Computed values

manganese bismuth telluride (R-3m, #166) was studied in optB86b-vdW, where its lattice constant a equals 4.314 Å and its cell length c equals 41.006 Å. Measurements on it find a = 4.309, c = 40.679 Å (10 K, neutron powder diffraction).
Within BEEF-vdW, orthorhombic B3Ni4 is found to have a lattice constant a of 12.032 Å, a b of 2.999 Å and a cell length c of 6.622 Å. Measurements on it find a = 11.954, b = 2.982, c = 6.568 Å (diffraction, on the paper's own axes).
C15 Fe2Y (Fd-3m, #227) was studied in BLYP, where its lattice constant a equals 7.366 Å. As measured, it has a = 7.355 Å (MgCu2 type).
hexagonal perovskite Ba5Nb4O15 was studied in r2SCAN+D3, where its lattice constant a equals 5.793 Å and its cell length c equals 11.768 Å. As measured, it has a = 5.79, c = 11.794 Å (powder XRD).
Within revPBE+D3, zinc blende gallium nitride is found to have a lattice constant a of 4.512 Å. When it is measured, a = 4.5 Å (zincblende, 298 K).
Within r2SCAN, CdS4Sc2 (Fd-3m, #227) is found to have a lattice constant a of 10.780 Å. In the lab, CdS4Sc2 (Fd-3m) shows a = 10.726 Å (experimental value from ICSD).
Within PBE0, chalcopyrite copper aluminum disulfide is found to have a lattice constant a of 5.335 Å and a cell length c of 10.477 Å. When it is measured, a = 5.323 Å.
P-phase NaNbO3 (Pbcm) was studied in r2SCAN, where its lattice constant a equals 5.509 Å, its b equals 5.581 Å and its cell length c equals 15.471 Å. When it is measured, a = 3.915 Å (perovskite, on the paper's own axes).